Simulation summary

Within BLYP, KNaNbO6Ta (R3, No. 146) (1 + 1 superlattice) is found to have a formation energy per atom of -2.80 eV/atom. Within PBE+D3(BJ), MoVS2Se2 (P3m1) is found to have an a of 3.214 Å, a lattice constant c of 12.13 Å, a ρ of 5.645 g/cc, a ⟨d_NN⟩ of 2.415 Å and an average distance from Se to its 3 nearest neighbors of 2.505 Å. Within r²SCAN, AlCaIn (Imma, No. 74) (1 + 1 superlattice) is found to have an electronic DOS in a window of about ±0.4 eV centered on the Fermi energy of 0.448 states/eV per atom. A two-dimensional crystal of C was studied in rSCAN (remark: doubtful), where its work function φ equals 4.39 eV. A two-dimensional crystal of SeSnTe was studied in LDA (VWN), where its electronic DOS in a window of about ±0.2 eV centered on the Fermi energy equals 0.434 states/eV per atom. A two-dimensional crystal of GaInSeTe (two layers, parallel, Te over In) was studied in HSEsol, where its theoretical E_g^dir equals 1.685 eV. Within optB88-vdW, a sheet of SnS2 (two layers, parallel, S over S) is found to have a theoretical band gap of 1.39 eV. O6Sr2TiZr (P4/mmm, No. 123) (1 + 1 superlattice) was studied in PBEsol+U (remark: doubtful), where its directional harmonic mean hole mass ⟨1/m_h*⟩⁻¹ equals 1.367 m_e. A two-dimensional crystal of PtSeTe (two layers, turned 180°, Te over Se) was studied in SCAN (remark: doubtful), where its conduction band minimum below the vacuum level equals 5.24 eV. Experiment gives O2Ti (P42/mnm) a volume of 10.41 Å³/atom (diffraction). rutile O2Ti (P42/mnm, No. 136) was studied in MACE-MPA-0 (machine-learned potential), where its average volume per atom equals 10.7 A^3/atom. Within PBEsol, Br3Cl3Cs2W (R-3m, No. 166) (2 + 2 superlattice) is found to have a formation energy per atom of -1.33 eV/atom. Si2TaZr (Pmn21, No. 31) was studied in PBEsol, where its electronic DOS in a window of about ±0.4 eV centered on the Fermi energy equals 0.433 states/eV per atom.